With r2SCAN, we obtain for orthorhombic Au3PSe4 [Pmn21] a magnetization M of 0.00 μ_B/atom.

Measurements on CuAlGeSe4 (tetragonal) find a density of 4.76 g/cm³ (calculated from lattice parameters, X-ray). With r2SCAN+rVV10, we obtain for tetragonal CuAlGeSe4 [I-4] a density ρ of 4.95 g cm⁻³, a ΔE vs. competing phases of -13 meV/atom and a cohesive energy of the solid of 3.81 eV/atom.

Calculations on triclinic LiBaP3O9·3H2O [P-1] (start: HSE06) with G0W0@HSE06 yield a minimum direct energy gap Eg from HSE06-based G₀W₀ of 9.70 eV and a minimum direct gap minus fundamental gap (G0W0 on HSE06) of 0.02 eV.

Experiment gives SrAg4Sb2 (R-3m) a volume of 23.19 Å³/atom (295 K, diffraction). Calculations on SrAg4Sb2 [R-3m] with the RPA on the volume (on r2SCAN's orbitals) yield an equilibrium volume V0 within the random phase approximation (RPA) of 22.84 Å³ per atom.